DFT results

MACE-MPA-0 (machine-learned potential) run on Y2CN2O2 (P63/mmc) finished: Hill shear modulus = 38.93 GPa, isotropic Young's modulus in the Voigt–Reuss–Hill (VRH) scheme = 105.4 GPa, single-crystal elastic constant C11 = 165.7 GPa, single-crystal elastic constant C12 = 93.83 GPa, single-crystal elastic constant C13 = 80.60 GPa, single-crystal elastic constant C33 = 248.4 GPa
DFT (PBEsol) run on ScPdNiGa (F-43m) finished: single-crystal elastic constant C44 = 57.20 GPa, ν_VRH = 0.381, polycrystalline P-wave velocity = 4.956 km s⁻¹, polycrystalline shear wave velocity = 2.170 km s⁻¹, elastic Debye temperature θ_D = 299.1 K
MACE-MPA-0+D3(BJ) (machine-learned potential) run on CO2-III (Cmce), at 6 GPa finished: average volume per atom = 11.5 Å³/atom; vs experiment: CO2 (Pa-3) at ambient pressure: volume = 14.82 Å³/atom (150 K, diffraction)
r2SCAN+D3(BJ) run on W4Te7S (Pm), +1.5% biaxial strain in the (001) plane finished: density of states N(E) averaged over approximately E_F ± 0.4 eV = 0.255 states/eV per atom, energy relative to the unstrained structure = 6.210 meV per atom, average in-plane normal stress (+ tensile, − compressive) = 2.530 GPa
SCAN run on RbMgCrBr6 (P312) finished: highest spin magnetic moment among all atomic sites = 2.776 μB
PBEsol+DMFT run on NiMoSb2 (P6_3/mmc, #194) finished: maximum long-time d-shell magnetic moment in the paramagnetic phase = 0.122 μB, highest instantaneous on-site magnetic moment of the d electrons = 1.798 μB, quasiparticle mass renormalization = 1.182
PET-OMat-S (machine-learned potential) run on Cr2MoVN4 (P3m1, #156), 9% unlike-species pairs, P3m1 ordering finished: average volume per atom = 8.8 Å³/atom
HSE06 hybrid DFT run on MnFe3Ni12 (P4/mmm, #123), uniaxial strain ε = -0.5% along [110] finished: theoretical bandgap = 0.00 eV
HSE06 hybrid DFT run on Pb2Cd2SnSe5 (P-1, #2), pressure: 3 GPa finished: theoretical minimum direct band gap = 1.343 eV
GW (G0W0@PBE) run on TaNbO5 (Pm, #6), +2.4% (001) biaxial strain finished: theoretical minimum direct band gap = 3.087 eV
MVS run on CrAsSe4 (C2/m, #12), ↑↑↓ spin order finished: highest spin magnetic moment among all atomic sites = 2.903 μB
r2SCAN+D3(BJ) run on MoSeTe (Pm, #6), -0.5% (001) biaxial strain finished: density of states N(E) averaged over approximately E_F ± 0.4 eV = 0.269 states/eV per atom, energy relative to the unstrained structure = 0.634 meV per atom, average in-plane normal stress (+ tensile, − compressive) = -0.852 GPa
HSE06 hybrid DFT run on Ca2UP2O10 (C2/m) finished: average volume per atom = 13.1 Å³/atom
r2SCAN meta-GGA run on CuAl8 (I4/mmm, #139), +1% (001) biaxial strain finished: theoretical bandgap = 0.00 eV
MACE-MPA-0 (machine-learned potential) run on ZnSnO3 (zinc tin trioxide) (P4/mbm, #127) (remark: without LO-TO splitting) finished: maximum zone-center phonon frequency (no LO-TO splitting) = 883 1/cm
HSE06 hybrid DFT run on Ga4AlAs3Sb2 (Imm2, #44), pressure: 0.5 GPa finished: average volume per atom = 25.0 Å³/atom
r2SCAN meta-GGA run on Hf3NbC2Si2 (P3m1) finished: unit-cell parameter a = 3.246 angstrom, c lattice constant = 13.14 angstrom, ρ = 9.814 g/cc, average nearest-neighbour interatomic distance = 2.376 angstrom, distance from silicon to the closest atom in its first coordination shell = 2.693 angstrom, longest Si bond length in the first coordination shell = 2.786 angstrom
DFT (PBEsol) run on CaPbF6 (R-3) finished: minimum optical phonon frequency ω_min at the Γ point (imaginary modes negative) = -64.61 1/cm
r2SCAN meta-GGA run on HfZrN2 (C2/m, #12) finished: unit-cell parameter a = 14.02 angstrom, lattice parameter b = 3.212 angstrom, c lattice constant = 6.450 angstrom, ρ = 10.48 g/cc, average nearest-neighbour interatomic distance = 2.242 angstrom, cell angle beta (conventional cell) = 103.1 degrees
HSE06 hybrid DFT run on chalcopyrite copper aluminum selenide finished: theoretical bandgap = 2.30 eV; vs experiment: band gap = 2.67 eV (direct)
HSE06 hybrid DFT run on HfTaAg (P4/nmm) finished: density of states N(E) averaged over approximately E_F ± 0.2 eV = 0.619 states/eV per atom
DFT (PBEsol) run on LaZn2GeC (Cmcm), +0.8% biaxial strain in the (001) plane finished: spectral reflectance at 589 nm = 48.60 %, index of refraction n for 589 nm light = 3.197, extinction coefficient at 589 nm = 2.696, index of refraction n for 193 nm light = 1.198, extinction coefficient at 193 nm = 2.024
DFT (PBEsol) run on Sr2W3O8 (C2/m, #12), -3.6% (010) biaxial strain finished: density of states N(E) averaged over approximately E_F ± 0.4 eV = 0.117 states/eV per atom, energy relative to the unstrained structure = 33.12 meV per atom, average in-plane normal stress (+ tensile, − compressive) = -11.08 GPa
PET-OMAD-S (machine-learned potential) run on Cs6OSe2 (P-3m1, #164), pressure: 0.5 GPa finished: average volume per atom = 35.4 Å³/atom